Q: What does r²SCAN+rVV10 give for tetragonal Li$_6$Ca$_2$N (P4/mmm)?
A: The average volume per atom is 21.9 Å3/atom.

Q: What does r²SCAN+rVV10 give for Na2B3O (Cmmm)?
A: The average volume per atom is 12.3 Å3/atom.

Task: estimate the r²SCAN+rVV10 result for trigonal Ti$_2$NCl$_2$ (P-3m1).
Answer: average volume per atom 15.1 Å3/atom

Q: What does DFT (r2SCAN) give for cubic CsAu$_2$As (Fd-3m)?
A: The average volume per atom is 42.3 Å3/atom.

Q: What does DFT (r2SCAN) give for trigonal LuHf$_2$CN (P3m1)?
A: The average volume per atom is 15.2 Å3/atom.

Task: estimate the DFT (r2SCAN) result for RbY2SbS5 (P21/c).
Answer: average volume per atom 27.0 Å3/atom

Task: estimate the hybrid DFT (HSE06) result for tetragonal Na$_2$SrSbH (P4/mbm).
Answer: average volume per atom 24.3 Å3/atom

Q: What does r²SCAN+rVV10 give for rhombohedral CrMoO$_3$ (R-3)?
A: The average volume per atom is 10.2 Å3/atom.

Task: estimate the DFT (PBE) result for wolframite-type magnesium wolframate (non-spin-polarized).
Answer: average volume per atom 11.3 Å3/atom
Measurements on MgWO4 (P2/c) find a volume of 10.98 Å³/atom (diffraction).

Q: What does DFT (r2SCAN) give for hexagonal LaUOF$_5$ (P-6m2)?
A: The average volume per atom is 12.9 Å3/atom.

Task: estimate the DFT (r2SCAN) result for orthorhombic K$_2$CuBi (Cmcm).
Answer: average volume per atom 34.1 Å3/atom

Task: estimate the r²SCAN+rVV10 result for LiPbF3 (P63).
Answer: average volume per atom 12.2 Å3/atom

Q: What does DFT (r2SCAN) give for orthorhombic SrRh$_2$Pt$_3$Si$_3$ (Cmcm)?
A: The average volume per atom is 17.1 Å3/atom.

Q: What does DFT (r2SCAN) give for triclinic Rb$_2$Ag(CN)$_2$ (P-1)?
A: The average volume per atom is 26.2 Å3/atom.

Q: What does DFT (r2SCAN) give for Zr2AsPSe2 (P-4m2)?
A: The average volume per atom is 19.2 Å3/atom.

Task: estimate the DFT (r2SCAN) result for cubic NaRe$_2$O$_6$ (Fm-3m).
Answer: average volume per atom 12.1 Å3/atom

Task: estimate the DFT (r2SCAN) result for tetragonal Ta$_4$ReSb$_4$ (I4/m).
Answer: average volume per atom 21.6 Å3/atom

Q: What does DFT (r2SCAN) give for B20 RhSn?
A: The average volume per atom is 17.1 Å3/atom.
In the lab, it shows a volume of 16.92 Å³/atom (diffraction).

Task: estimate the DFT (r2SCAN) result for Ac1 Cu1 O3 (No. 221).
Answer: average volume per atom 12.0 Å3/atom

Task: estimate the r²SCAN+rVV10 result for orthorhombic CsTlPb$_2$F$_6$ (Pmc2$_1$).
Answer: average volume per atom 20.0 Å3/atom

Q: What does r²SCAN+rVV10 give for orthorhombic Bi$_3$NF$_6$ (Pbcm)?
A: The average volume per atom is 14.4 Å3/atom.

Q: What does DFT (r2SCAN) give for Na9Ba4O (R3)?
A: The average volume per atom is 44.2 Å3/atom.

Q: What does r²SCANh give for orthorhombic Lu$_2$MgTiO$_6$ (Ibca)?
A: The average volume per atom is 12.1 Å3/atom.

Task: estimate the r²SCAN+rVV10 result for Cs1 I3 In1 (No. 148).
Answer: average volume per atom 44.7 Å3/atom